DFT results

With PBE, we obtain for Cr3 Te6 V1 (R-3) a total magnetic moment per atom of 1.10 μ_B/atom.
With PET-MAD-S 1.6 (machine-learned potential), we obtain for the (11-20) surface of ScP (P63/mmc) (9.2 Å film) an E_surf of 1.57 J/m^2.
Calculations on ordered Al0.75In0.25N (C2/m) with MACE-MPA-0 (machine-learned potential) yield a volume per atom of 9.6 Å3/atom.
Calculations on Hg3 S2 Se1(010) surface (Cm) (t_film = 6.3 Å) with PET-MAD-S 1.6 (machine-learned potential) yield an E_surf of 0.25 J/m^2.
With HSE06, we obtain for the point defect Hg_Li (site 2 of 2) in Li2 Nb1 O6 Ta1 (R3) (site fraction 1/8) a calculated largest Eg near the Fermi energy of 3.820 eV, a calculated HOMO-LUMO energy gap ΔEHL of 0.287 eV, a total magnetic moment per cell of 1 μB and a maximum site-projected spin moment of 0.120 μB.
Calculations on Ga3AlN4 (C2/m) with HSE06 yield a calculated VBM–CBM gap of 2.28 eV. When Al0.25Ga0.75N (alloy, amorphous) is measured, the optical gap is 4.1 eV (film, from transmission cutoff near 300 nm, UV-visible transmission).
With LDA, we obtain for Nb1 O4 V1 (Imm2) a N(E) within ~0.4 eV of EF of 0.375 states/eV per atom, a spin polarisation near the Fermi level of 56.11 % and a maximum site-projected spin moment of 1.457 μB.
With BLYP, we obtain for Pb3 S2 Se1 (P-3m1) (remark: doubtful: it includes the strain energy of another functional's geometry) a heat of formation of -0.54 eV per atom.
With PBE, we obtain for CuPt-ordered In0.5Ga0.5Sb (remark: doubtful: it includes the strain energy of another functional's geometry) a heat of formation of -0.11 eV per atom.
Calculations on the point defect V_Sn[0] (3-fold site) in As3 Sn4 (R-3m) (periodic cell with 28 atoms) with r2SCAN yield a N(E) within ~0.4 eV of EF of 0.342 states/eV per atom.
With MACE-MPA-0 (machine-learned potential), we obtain for a neutral Ba vacancy in BaAl2B2O7 (R32) (48-atom cell, from the pure elements) an energy of formation of 7.59 eV.
With PBE, we obtain for a neutral N interstitial in AuAg (R-3m) (32-atom cell, Ag-rich) (remark: doubtful) an energy of formation of 3.88 eV.
Calculations on a two-dimensional structure of Se2 Ta1 (P6_3/mmc) (4 ML) with PBE+D3(BJ) yield an E_vac − EF of 5.41 eV. Experiment gives Se2 Ta1 (P63/mmc) a work function of 5.5 eV (film, 4 layers, in-situ ultraviolet photoemission).
With MACE-MPA-0 (machine-learned potential), we obtain for Rh2 Th1(10-10) surface (P6_3/mmc) (t_film = 16.2 Å) an E_surf of 1.53 J/m^2.
With PET-MAD-S 1.6 (machine-learned potential), we obtain for 1T-PdTe2(11-20) surface (t_film = 10.1 Å) an E_surf of 0.60 J/m^2.
With LDA, we obtain for the (100) surface of Ca2Au2Pb (P4/mbm) (7.9 Å film) (remark: doubtful: it includes the strain energy of another functional's geometry) an E_surf of 0.99 J/m^2.
Calculations on Cd6 S3 Se1 Te2 (P31m) with Stillinger-Weber (force field) yield an incompressibility of 52 GPa.
With PBE+D3(BJ), we obtain for F1 O2 Rb1 S1(001) surface (P2_1/m) (t_film = 6.8 Å) an ionisation energy of 6.32 eV.
Calculations on a film, in (110) orientation, of N2 O1 Si2 (≈14-Å-thick layer) with HSE06@PBE yield an E_vac − E_CBM of 2.39 eV.
Calculations on C1 Ge1 Si1(010) surface (Imm2) (t_film = 6.8 Å) with rVV10 yield a N(E) within ~0.2 eV of EF of 0.160 states/eV per atom.
With PBEsol, we obtain for Cd1 O3 Sn1 (C2/m) a conduction-band effective mass of 0.20 m₀.
Calculations on the point defect Ta_Zr (site 1 of 2) in ordered Hf0.25Zr0.75O2 (Amm2) (site fraction 1/6) with PBE yield a substitutional energy of 3.37 eV.
Calculations on rock-salt SiC (Fm-3m) with GFN1-xTB (tight binding) yield a modulus of rigidity (Hill average) of 203.2 GPa, an aggregate Young's modulus Y (VRH) of 475.2 GPa, an elastic constant C11 of 448.3 GPa, an elastic constant C12 of 134.9 GPa and an elastic constant C44 of 241.8 GPa. Experimentally, SiC (phase not stated) has a shear modulus of 170 GPa (polycrystal, 298 K). Experimentally, SiC (α, P63mc) has a Young's modulus of 440 GPa (particles).
Calculations on a two-dimensional structure of Cl6 Fe1 Ru1 (R3) (2 ML) with LDA (remark: doubtful) yield an E_vac − EF of 6.40 eV.